Computed values

tetragonal Mn2GaAlPb2 in P4mm by MACE-MPA-0 (machine-learned potential) => Hill-averaged shear modulus G_H 20.79 GPa, modulus of elasticity (Hill average) 52.38 GPa, elastic stiffness coefficient c11 76.35 GPa, elastic stiffness coefficient c12 18.70 GPa, elastic stiffness coefficient c13 24.68 GPa, elastic stiffness coefficient c33 45.31 GPa
monoclinic BaSrBi4O12 in P2/m by MACE-MPA-0 (machine-learned potential) => compression modulus 62 GPa
trigonal Ru2RhNi in P3m1 by DFT (LDA) => theoretical band gap 0.00 eV
BaSrMn2O6 in P-6m2 by CHGNet 0.3.0 (machine-learned potential) => lowest ω_opt(Γ) (< 0 if imaginary) -75.45 cm^-1
trigonal SnSi7C8 in P3m1, -2.4% (0001) biaxial strain by DFT-PBEsol => reciprocal of the direction-averaged inverse hole effective mass 0.600 m_e, strain energy 22.45 meV per atom, mean in-plane normal stress in the tension-positive convention -14.26 GPa
cubic In4PAs3 in P-43m, under uniaxial strain of -0.8% in the [111] direction by DFT-HSE06 => theoretical E_g (direct) 0.418 eV
monoclinic BiSbSe3 in Cm, pressure: 4.5 GPa by PBE+D3(BJ) => lattice parameter a 14.22 Å, lattice constant b 3.919 Å, length of lattice vector c 8.681 Å, mass density 7.804 g/cc, mean nearest-neighbour (NN) spacing 2.719 Å, shortest Se–neighbor distance in the first coordination shell 2.646 Å
triclinic Bi3CoO6 in P1 by PBE+U => atomic volume 14.9 Å^3/atom
In2SbBi in P4mm by vdW-DF2 => density of states within about 0.2 eV of the Fermi energy 0.278 states/eV per atom, avg. Fermi velocity v_F 6.527 10⁵ m/s
monoclinic GaSc3AlN5 in Cm by DFT-r2SCAN => atomic volume 10.5 Å^3/atom
monoclinic NaAg4Br5 in C2/m, +1.6% (001) biaxial strain by DFT-PBE => atomic volume 25.7 Å^3/atom
Ge2SiP3, sheet, ε_biax = +1.5% in plane by DFT-PBE => E_vac − E_CBM 4.13 eV
trigonal SnSi4C5 in P3m1, +1.5% (11-20) biaxial strain by DFT-PBE (remark: without LO-TO splitting) => highest optical phonon frequency at Γ 871 cm^-1
rhombohedral InGaO3 in R3c, -3% (0001) biaxial strain by AM05 => atomic volume 10.9 Å^3/atom [observed: unstrained InGaO3 (P63/mmc): volume = 11.42 Å³/atom (diffraction)]
CaCo2O4 in Pmmn by HSE03 => theoretical E_g (direct) 3.807 eV
monoclinic PtNi3Ge4 in Pm, -0.5% (100) biaxial strain by DFT-PBE => atomic volume 14.5 Å^3/atom
orthorhombic PdPt3Si4 in Amm2 by DFT-PBEsol => lattice parameter a 3.407 Å, lattice constant b 6.759 Å, length of lattice vector c 9.902 Å, mass density 11.71 g/cc, mean nearest-neighbour (NN) spacing 2.432 Å, shortest Pd–neighbor distance in the first coordination shell 2.439 Å
orthorhombic MoO3 (molybdic anhydride) in Pna2_1, [001]–[010] shear strain: +2.25% by PET-MAD-S 1.6 (machine-learned potential) => strain energy 1.191 meV per atom, σ_shear 1.236 GPa
orthorhombic Hf3TiN4 in Cmmm, (100) biaxial strain, ε_∥ = +2%, ε_⊥ = 0 by DFT (LDA) => density of states within about 0.2 eV of the Fermi energy 0.373 states/eV per atom
rocksalt zirconium(III) nitride by DFT-PBEsol => density of states within about 0.2 eV of the Fermi energy 0.323 states/eV per atom, avg. Fermi velocity v_F 10.44 10⁵ m/s, Hill-averaged shear modulus G_H 158.8 GPa, modulus of elasticity (Hill average) 398.4 GPa, elastic stiffness coefficient c11 583.8 GPa, elastic stiffness coefficient c12 113.3 GPa [observed: shear modulus = 159 GPa (NaCl type), Young's modulus = 510 GPa (fcc), C11 = 471 GPa (rock salt), C12 = 88 GPa (295 K, neutron scattering)]
Hf2VN3 in C2/m by DFT-PBEsol => theoretical band gap 0.00 eV
orthorhombic GdPt2AgZn2 in Imm2, +2.4% (001) biaxial strain by DFT-PBE => distance from Zn to its farthest first-shell neighbor 3.320 Å, out-of-plane strain normal to (001) -2.289 %
rhombohedral Al2S3 (dialuminum trisulfide) in R-3 by DFT-PBE => mass density 2.765 g/cc, mean nearest-neighbour (NN) spacing 2.402 Å, lattice parameter a 6.037 Å, length of lattice vector c 17.14 Å, average of the 6 shortest interatomic distances from the Al site 2.430 Å [observed: Al2S3 (wurtzite): density = 2550 kg/m³, or 2.55 g/cm³]
monoclinic In3Al2P4Sb in Cm by GW (G0W0@PBEsol) => theoretical band gap 1.38 eV